Simulation summary

MnZnAs (P4/nmm, tetragonal) by SevenNet-l3i5 (machine-learned potential) => G_Hill 17.04 GPa, E_Hill 48.09 GPa, maximum zone-centre phonon frequency ω_max of the modelled cell 283.3 cm-1, Poisson's ratio νH in the Hill approximation 0.411
nitratine (NaNO3) (R-3c) by DFT (LDA) => G_Hill 17.19 GPa, E_Hill 45.07 GPa, elastic stiffness coefficient c11 83.38 GPa, elastic stiffness coefficient c12 31.57 GPa, elastic stiffness coefficient c13 27.27 GPa; vs measured: shear modulus 12 GPa (nitratine, single crystal, 298 K, isotropic average), C11 54.6 GPa (nitratine, single crystal, 298 K), C12 21 GPa (by ultrasonic pulse echo, on a single crystal), C13 17.96 GPa (ultrasonic)
lithium scandium tetrafluoride (R-3m, rhombohedral) by SevenNet-0 (machine-learned potential) => G_Hill 25.26 GPa, E_Hill 66.30 GPa, elastic stiffness coefficient c11 131.2 GPa, elastic stiffness coefficient c12 50.81 GPa, elastic stiffness coefficient c13 30.75 GPa, elastic stiffness coefficient c33 72.69 GPa
magnesium chromite (Fd-3m, cubic) by CHGNet 0.3.0 (machine-learned potential) (remark: not the ground state) => G_Hill 45.20 GPa, E_Hill 121.0 GPa, elastic stiffness coefficient c11 170.6 GPa, elastic stiffness coefficient c12 101.8 GPa, elastic stiffness coefficient c44 54.29 GPa, Poisson's ratio νH in the Hill approximation 0.338
In3PSb2 (P3m1) by PET-OMat-S (machine-learned potential) => G_Hill 20.36 GPa, E_Hill 52.44 GPa, elastic stiffness coefficient c11 72.56 GPa, elastic stiffness coefficient c12 28.71 GPa, elastic stiffness coefficient c13 20.90 GPa, elastic stiffness coefficient c33 84.65 GPa
ordered HgS0.5Se0.5 (R3m, rhombohedral) by DFT-r2SCAN => G_Hill 13.52 GPa, E_Hill 37.38 GPa, elastic stiffness coefficient c11 76.28 GPa, elastic stiffness coefficient c12 43.28 GPa, elastic stiffness coefficient c13 39.18 GPa, elastic stiffness coefficient c33 82.66 GPa
Mg2C2O3Se3 (C2, monoclinic) by SevenNet-l3i5 (machine-learned potential) => G_Hill 8.28 GPa, E_Hill 22.48 GPa, Poisson's ratio νH in the Hill approximation 0.358, longitudinal sound speed in the polycrystalline material 3.582 km s⁻¹, isotropic aggregate VS 1.685 km s⁻¹, θD from elastic constants 206.8 K
Pt3PdCo3 (R3, rhombohedral) by PET-OMat-S (machine-learned potential) => G_Hill 71.62 GPa, E_Hill 188.6 GPa, elastic stiffness coefficient c11 299.8 GPa, elastic stiffness coefficient c12 129.8 GPa, elastic stiffness coefficient c13 95.55 GPa, elastic stiffness coefficient c33 301.2 GPa
Cd2BaSb2 (P-3m1, trigonal), in the unit cell of BaCd2As2 by DFT-PBE => G_Hill 13.36 GPa, E_Hill 37.76 GPa, elastic stiffness coefficient c11 111.2 GPa, elastic stiffness coefficient c12 61.99 GPa, elastic stiffness coefficient c13 53.15 GPa
BiCdK (P4/nmm, tetragonal) by DFT-r2SCAN => G_Hill 11.36 GPa, E_Hill 29.09 GPa, elastic stiffness coefficient c11 45.93 GPa, elastic stiffness coefficient c12 12.32 GPa, elastic stiffness coefficient c13 13.09 GPa, elastic stiffness coefficient c33 32.07 GPa
Ge3C (P-4m2) by GFN1-xTB (tight binding) => G_Hill 49.30 GPa, E_Hill 126.7 GPa, elastic stiffness coefficient c11 179.9 GPa, elastic stiffness coefficient c12 51.35 GPa, elastic stiffness coefficient c13 67.88 GPa, elastic stiffness coefficient c33 150.1 GPa
Ge3Si (P-4m2) by DFT-r2SCAN => G_Hill 58.93 GPa, E_Hill 141.5 GPa, elastic stiffness coefficient c11 165.2 GPa, elastic stiffness coefficient c12 22.16 GPa, elastic stiffness coefficient c13 49.05 GPa
zirconium(IV) selenide (P-3m1, trigonal) by PBE+D3(BJ) => G_Hill 26.68 GPa, E_Hill 64.04 GPa, elastic stiffness coefficient c11 110.6 GPa, elastic stiffness coefficient c12 22.21 GPa, elastic stiffness coefficient c13 8.79 GPa, elastic stiffness coefficient c33 48.74 GPa
germanium-III by DFT-PBE => G_Hill 41.90 GPa, E_Hill 98.95 GPa, elastic stiffness coefficient c11 136.6 GPa, elastic stiffness coefficient c12 19.35 GPa, elastic stiffness coefficient c13 24.24 GPa; vs measured: Ge (Fd-3m): Young's modulus 141 GPa (orientation average); Ge (diamond cubic, Fd-3m): shear modulus 52 GPa (300 K, square root of c44(c11-c12)/2 from single-crystal constants)
GaScYN3 (Pmmm, orthorhombic) by PET-MAD-S 1.6+D3(BJ) (machine-learned potential) => G_Hill 100.6 GPa, E_Hill 256.3 GPa, Poisson's ratio νH in the Hill approximation 0.274, longitudinal sound speed in the polycrystalline material 7.502 km s⁻¹, isotropic aggregate VS 4.185 km s⁻¹, θD from elastic constants 608.7 K
ordered Al0.625In0.125Ga0.25Sb0.25As0.75 (Pm, monoclinic) by PET-MAD-S 1.6 (machine-learned potential) => G_Hill 34.56 GPa, E_Hill 87.20 GPa, Poisson's ratio νH in the Hill approximation 0.261, Vickers hardness (empirical model) 5.219 GPa, longitudinal sound speed in the polycrystalline material 4.886 km s⁻¹, isotropic aggregate VS 2.777 km s⁻¹
Ga2AlP2As (Imm2, orthorhombic) by GFN1-xTB (tight binding) => G_Hill 35.24 GPa, E_Hill 89.47 GPa
ScInCu2O4 (P2/m, monoclinic) by MACE-MPA-0 (machine-learned potential) => G_Hill 34.83 GPa, E_Hill 95.24 GPa
FeScLa2O6 (P-6m2, hexagonal) by SevenNet-0 (machine-learned potential) (remark: not the ground state) => G_Hill 44.31 GPa, E_Hill 120.1 GPa, elastic stiffness coefficient c11 177.8 GPa, elastic stiffness coefficient c12 121.5 GPa, elastic stiffness coefficient c13 110.8 GPa, elastic stiffness coefficient c33 198.5 GPa
B2 ZnY by PET-OMAD-S (machine-learned potential) => G_Hill 30.21 GPa, E_Hill 77.47 GPa, elastic stiffness coefficient c11 82.84 GPa, elastic stiffness coefficient c12 47.44 GPa, elastic stiffness coefficient c44 43.23 GPa, Poisson's ratio νH in the Hill approximation 0.282; vs measured: C11 99.7 GPa (single crystal, single-crystal measurement), C12 46.5 GPa (single crystal, single-crystal measurement), C44 47.3 GPa (single crystal, single-crystal measurement)
HfBaCs2S4 (P-3m1, trigonal) by PET-OMat-S (machine-learned potential) => G_Hill 12.03 GPa, E_Hill 31.01 GPa, elastic stiffness coefficient c11 44.66 GPa, elastic stiffness coefficient c12 23.68 GPa, elastic stiffness coefficient c13 10.87 GPa, elastic stiffness coefficient c33 42.34 GPa
Hf5NbN6 (P-3m1) by MACE-MPA-0 (machine-learned potential) => G_Hill 123.8 GPa, E_Hill 323.8 GPa, elastic stiffness coefficient c11 436.6 GPa, elastic stiffness coefficient c12 190.8 GPa, elastic stiffness coefficient c13 215.1 GPa, elastic stiffness coefficient c33 410.6 GPa
In2AlPSb2 (P3m1) by PET-OMAD-S (machine-learned potential) => G_Hill 24.14 GPa, E_Hill 62.40 GPa, elastic stiffness coefficient c11 86.39 GPa, elastic stiffness coefficient c12 33.25 GPa, elastic stiffness coefficient c13 29.15 GPa, elastic stiffness coefficient c33 95.69 GPa
ordered Si0.5Sn0.5 (R-3m, rhombohedral) by GFN1-xTB (tight binding) => G_Hill 22.76 GPa, E_Hill 61.50 GPa, elastic stiffness coefficient c11 99.23 GPa, elastic stiffness coefficient c12 54.53 GPa, elastic stiffness coefficient c13 49.53 GPa, elastic stiffness coefficient c33 113.8 GPa